| Crystal | Symmetry | Method | Result | experiment |
|---|---|---|---|---|
| sodium perchlorate (NaClO4) | F-43m, No. 216 | hybrid DFT (HSE06) | calculated E_g 7.18 eV | - |
| K2Nb2O5S | P4mm, No. 99 | hybrid DFT (HSE06) | calculated E_g 2.25 eV | - |
| CsCrS2 | P-1 | hybrid DFT (HSE06) | calculated E_g 1.46 eV | - |
| Ba2ScOsO6 | P4/mmm, No. 123 | DFT (r2SCAN) | E_form -2.75 eV atom⁻¹ | - |
| Na2PtSe2 | Cmc21, No. 36 | hybrid DFT (HSE06) | calculated minimum direct energy gap 2.39 eV | - |
| Cs3Ag3BiAs | R3m, No. 160 | r2SCAN+rVV10 | E_form -0.38 eV atom⁻¹ | - |
| ScReMn | Imma, No. 74 | DFT (r2SCAN) | maximum atomic magnetic moment μ_max 2.78 Bohr magnetons; saturation magnetization 0.00 T; absolute value of the spin polarization at E_F 0.0 %; min(E_non-FM) − E_FM -163 meV per magnetic atom | - |
| CrF4 | I41md | DFT (r2SCAN) | atomic volume 11.9 Å3/atom | CrF4 (C2/c): volume = 12.42 Å³/atom (diffraction) |
| beryllium chromate (BeCrO4) | I-4, No. 82 | r2SCAN+U | incompressibility 12 GPa; G-modulus 16 GPa; Young's modulus 34 GPa | - |
| CoAl2CrO6 | R3 | DFT (PBE) | atomic volume 9.0 Å3/atom | - |
| Tl4SnSe3S | P-1 | hybrid DFT (HSE06) | calculated E_g 1.62 eV | - |
| Li4BeN2 | Immm | DFT (r2SCAN) | crystallographic density D_x 1.34 g/cm³; energy above the lowest-energy combination of other phases 49 meV atom⁻¹; atomisation energy per atom 3.46 eV atom⁻¹ | - |